Simulation summary

Crystal; Space group; Case; Method; Remark; Result; measured
TaV7N8; Fmm2; -; PBEsol; -; "ρ 7.763 g cm⁻³; avg. NN distance rNN 2.044 Å; cell length a 5.494 Å; b 10.63 Å; c-axis lattice parameter 9.515 Å; average V-site bond length (6 nearest neighbors) 2.064 Å"; -
CsCl-type ScMg; -; -2% [110] uniaxial strain; r2SCAN; without LO-TO splitting; highest Γ-point phonon frequency 276 cm-1; -
NbTaC2; P-6, no. 174; -; PBEsol; -; enthalpy of formation -0.11 eV per atom; -
Sn3BaO4; Cm, no. 8; -; rev-vdW-DF2; -; cell volume per atom 18.5 Å³ per atom; -
ZnMgGe2O6; R3, no. 146; -; r2SCAN; -; hole effective mass (harmonic mean over directions) 2.086 mₑ; -
HfZrBa2O6; P4/mmm, no. 123; -; LDA; -; theoretical band gap Eg 3.17 eV; -
W4S3Se5; Cm, no. 8; Cm ordered phase, 50% dissimilar pairs; PET-OMat-S (machine-learned potential); doubtful: it includes the strain energy of another functional's geometry; enthalpy of formation -0.64 eV per atom; -
wurtzite indium arsenide; -; -; GFN1-xTB (tight binding); -; cell volume per atom 28.1 Å³ per atom; InAs (F-43m): volume = 27.79 Å³/atom (diffraction)
Ni2Co3Si10; Immm, no. 71; -3% (100) biaxial strain, out-of-plane dimension fixed; GFN1-xTB (tight binding); -; "energy difference ΔE with respect to the unstrained lattice 25.75 meV per atom; half-trace of the in-plane stress tensor (compression negative) -10.77 GPa"; -
HfZrTi2O8; Pm; +1% uniaxial strain along [001]; PBE; -; "d_max from Hf to its first coordination shell 2.152 Å; average strain perpendicular to the loading direction -0.550 %"; -
HgCd4Se5; P3m1, no. 156; +1.2% equibiaxial strain in (0001); CHGNet 0.3.0 (machine-learned potential); -; "energy difference ΔE with respect to the unstrained lattice 1.464 meV per atom; half-trace of the in-plane stress tensor (compression negative) 0.633 GPa"; -
rock salt indium nitride; -; +0.75% [001] uniaxial strain; PBEsol; -; frequency of the lowest Γ-point optical mode (negative values denote imaginary frequencies) 247.1 cm-1; -
CuS; P42/mmc; +1.6% uniaxial strain along [100], other dimensions held; PBEsol; doubtful; σ (uniaxial, tension positive) 1.678 GPa; -
TiSi3O8; P3; -; HSE06; -; theoretical minimum direct energy gap 6.216 eV; -
SnSi4; C2; -; HSE06@PBE; -; theoretical minimum direct energy gap 1.619 eV; -
NbHfY2; Pmm2, no. 25; -; PBE; -; "density of electronic states g(E) within roughly 0.2 eV on either side of the Fermi level 1.208 states/eV per atom; Fermi velocity averaged over the Fermi surface 2.562 10⁵ m/s"; -
Ho2NdMn13B2; C222; -; PBE; -; enthalpy of formation -0.01 eV per atom; -
Pd2Ge; P6_3/mmc, no. 194; under an applied pressure of 5 GPa; rSCAN; -; theoretical band gap Eg 0.00 eV; -
CoNi4Si10; C2/m; -; MACE-MPA-0 (machine-learned potential); -; cell volume per atom 13.3 Å³ per atom; -
AlGa6P2As5; Cm, no. 8; +0.5% [100] uniaxial strain; SevenNet-l3i5 (machine-learned potential); -; cell volume per atom 22.8 Å³ per atom; -
B1 yttrium nitride; -; +1.6% strain along [110], no Poisson relaxation; PET-OMat-S+D3(BJ) (machine-learned potential); -; "energy difference ΔE with respect to the unstrained lattice 3.576 meV per atom; σ (uniaxial, tension positive) 4.941 GPa"; -
W3Mo3Co7; R3m; +3% uniaxial strain along [0001]; LDA; -; net spin moment 0.11 μB per atom; -
Mo3WN2; Cm, no. 8; -3% equibiaxial strain in (001); PBE; -; "density of electronic states g(E) within roughly 0.4 eV on either side of the Fermi level 0.563 states/eV per atom; energy difference ΔE with respect to the unstrained lattice 28.33 meV per atom; half-trace of the in-plane stress tensor (compression negative) -12.60 GPa"; -
Ga5AlAs6; P3m1; -; HSE06@PBE; -; theoretical minimum direct energy gap 0.964 eV; -